Simulation summary

tetragonal ZrNi$_{2}$Si$_{2}$ [I4/mmm]
functional: r²SCAN+rVV10+SOC
mean density of states in a window of roughly ±0.4 eV centred on E$_{F}$: 0.576 states/eV per atom

hexagonal Ca$_{3}$PdIn$_{3}$Ge$_{2}$ [P$\bar{6}$2m], (10$\bar{1}$0) slab, thickness t = 12.6 Å
functional: r²SCAN
mean density of states in a window of roughly ±0.2 eV centred on E$_{F}$: 0.485 states/eV per atom

orthorhombic K$_{2}$P$_{3}$ [Fddd], substitutional Sr impurity at the K site (8-fold site), site fraction 1/16
functional: PBEsol
substitution energy E$_{sub}$: -0.34 eV

rhombohedral WB$_{2}$ [R$\bar{3}$m]
functional: BLYP
computed VBM–CBM gap: 0.00 eV
observed: WB2 (P63/mmc): band gap = 0 eV (metallic, no gap)

orthorhombic NaFeF$_{3}$ [Pnma], (1 0 0) slab, thickness t = 5.7 Å
functional: PBEsol
specific surface energy: 0.42 J/m^2

Hf4Mn [I4/m], neutral C interstitial, 25-atom cell
functional: PBEsol
mean density of states in a window of roughly ±0.4 eV centred on E$_{F}$: 0.951 states/eV per atom

Rh4Ni [I4/m], (110) surface, 12.5 Å film
functional: r²SCAN
specific surface energy: 2.73 J/m^2

Al2Se3 [Cm]
functional: SCAN
computed VBM–CBM gap: 2.03 eV
observed: Al2Se3 (wurtzite, P63mc): band gap = 3.1 eV (298 K)

monoclinic Si$_{5}$Ge$_{4}$Sn [C2]
functional: PBEsol
G$_{Hill}$: 51.59 GPa
VRH Young's modulus: 126.4 GPa
Poisson's ratio (Hill): 0.225
H$_{V}$ (empirical estimate): 7.790 GPa

trigonal Pt$_{5}$S$_{5}$Se$_{3}$Te$_{2}$ [P3m1], neutral antisite Se on the Te sublattice (site 2 of 2), vs. pure elements, 45 atoms/cell
functional: LDA
remark: doubtful: it includes the strain energy of another functional's geometry
ΔE$_{f}$: -0.16 eV

La2Pt2GaGe5 [Amm2]
functional: r²SCAN
mean Ge–neighbor distance (4 nearest neighbors): 2.593 angstrom

CoRhNi4Si6 [I4/mmm]
functional: HSE06
computed VBM–CBM gap: 0.00 eV

trigonal Cu$_{2}$Al$_{3}$ [P$\bar{3}$m1], substitutional Ir impurity at the Cu site, site fraction 1/12
functional: PBEsol
remark: doubtful
substitution energy E$_{sub}$: -2.33 eV

orthorhombic TaNbW$_{6}$ [Imm2]
functional: PET-MAD-S 1.6 (machine-learned potential)
volume per atom: 16.4 A^3/atom

trigonal TaNbMo$_{2}$P$_{4}$ [P3m1]
functional: TPSS
mean density of states in a window of roughly ±0.4 eV centred on E$_{F}$: 0.405 states/eV per atom

trigonal Ti$_{3}$ZnCN [P$\bar{3}$m1], substitutional Si impurity at the C site, site fraction 1/8
functional: PBEsol
mean density of states in a window of roughly ±0.4 eV centred on E$_{F}$: 0.481 states/eV per atom

orthorhombic Ca$_{2}$CdAs$_{2}$ [Cmc2$_{1}$], neutral As vacancy (6-fold site), 30 atoms/cell
functional: HSE06
computed largest energy gap near the Fermi level: 1.146 eV
computed highest occupied to lowest unoccupied eigenvalue gap: 0.000 eV
observed: undoped Ca2CdAs2 (Cmc21): band gap = 1.0 eV (UV/vis absorption)

rhombohedral Ga$_{4}$AlP$_{3}$As$_{2}$ [R3m], (11$\bar{2}$0) slab, thickness t = 3.9 Å
functional: HSE06
electron affinity: 3.46 eV

triclinic Li$_{2}$Ni$_{13}$Au$_{5}$ [P1], closely spaced dopants
functional: r²SCAN
mean density of states in a window of roughly ±0.4 eV centred on E$_{F}$: 0.944 states/eV per atom
spin polarization around the Fermi energy: -67.03 %
total spin moment per cell: 8.472 μ_B
maximum site-projected spin moment: 0.806 μ_B

Hf$_{2}$ZrTiTe$_{8}$, neutral Te vacancy (next to 2 Hf and 1 Ti) in a sheet, 36 atoms/cell
functional: r²SCAN
work function: 4.69 eV

cubic YRhPdZn [F$\bar{4}$3m], (1 1 0) slab, thickness t = 6.8 Å
functional: SevenNet-l3i5 (machine-learned potential)
specific surface energy: 0.74 J/m^2

tetragonal MoRh$_{4}$Pt$_{4}$ [I4/mmm], (1 0 0) slab, thickness t = 12.2 Å
functional: PBEsol
specific surface energy: 2.71 J/m^2

hexagonal Au$_{2}$InSn$_{3}$ [P$\bar{6}$m2], neutral Au vacancy (next to 2 Au and 6 Sn), vs. pure elements, 36 atoms/cell
functional: rMS-RPBEl
remark: doubtful: it includes the strain energy of another functional's geometry
ΔE$_{f}$: 0.64 eV

CoC$_{4}$N$_{2}$H$_{4}$Cl$_{2}$, substitutional As impurity at the C site in a sheet, site fraction 1/8
functional: HSE06
remark: doubtful: the cell isn't fully relaxed
computed largest energy gap near the Fermi level: 1.376 eV
computed highest occupied to lowest unoccupied eigenvalue gap: 1.376 eV
total spin moment per cell: 3 μ_B
maximum site-projected spin moment: 2.549 μ_B

WAl5 [P6322], Sb substituting for W, 1 in 8
functional: OFR2
remark: doubtful: it includes the strain energy of another functional's geometry
substitution energy E$_{sub}$: 3.97 eV

tetragonal HfVAu$_{4}$ [P4/mmm], (1 1 0) slab, thickness t = 9.8 Å
functional: r²SCAN
remark: doubtful
specific surface energy: 1.20 J/m^2

Al3GaInSb5 [Imm2, #44], neutral antimony interstitial (Sb_i), 50-atom supercell, elemental reference states
functional: LDA
remark: doubtful: it includes the strain energy of another functional's geometry
ΔE$_{f}$: 2.83 eV

orthorhombic YZn$_{2}$Ge$_{2}$ [Cmcm], (0 0 1) slab, thickness t = 7.9 Å
functional: PBEsol
work function: 3.96 eV

Ac3O4I [P4/mmm], neutral Xe interstitial, 32-atom cell, from the pure elements
functional: PBEsol
ΔE$_{f}$: 4.04 eV

monoclinic Pt$_{3}$S$_{2}$Se$_{2}$Te$_{2}$ [Cm]
functional: HSE06
mean density of states in a window of roughly ±0.2 eV centred on E$_{F}$: 0.156 states/eV per atom

hexagonal Mg$_{3}$Y$_{3}$Ir$_{2}$Au [P$\bar{6}$2m]
functional: r²SCAN-L
remark: doubtful: it includes the strain energy of another functional's geometry
formation energy from the elements: -0.71 eV per atom

monoclinic GeSiO$_{4}$ [Pc], (0 1 0) slab, thickness t = 7.1 Å
functional: PBEsol
electron affinity: 5.02 eV